Calculated properties

Calculations on Mg3Cd2Zn3O8 (space group No. 156) (uniaxially strained by +3% along [1-100]) with PBE yield a calculated min. direct gap of 0.658 eV.
With LDA, we obtain for WMo3S8 (space group No. 44) a calculated min. direct gap of 1.507 eV.
With GW (G0W0@PBE), we obtain for InGaAl2O6 (space group No. 146) ((10-10)-plane biaxial strain: -3.6%) a calculated min. direct gap of 5.587 eV.
Calculations on ScGaAl2N4 (space group No. 6) with HSEsol yield a calculated min. direct gap of 4.615 eV.
With HSE06, we obtain for a two-dimensional crystal of HfSnSeS3 (uniaxial ΔL/L0 = +1.6% along the in-plane direction orthogonal to a shortest lattice vector) a calculated min. direct gap of 0.994 eV.
With WC, we obtain for ScInN2 (space group No. 166) ((0001)-plane biaxial strain: +2.4%) a calculated min. direct gap of 2.036 eV.
Calculations on K2BrI (space group No. 123) ([100], [001] shear strain component = +6.75%) with HSE06@PBE yield a calculated min. direct gap of 4.255 eV.
With LDA, we obtain for PbSnO3 (space group No. 99) a calculated min. direct gap of 2.483 eV. When PbSnO3 (Fd-3m) is measured, the band gap is 2.8 eV (powder, UV-vis diffuse reflectance).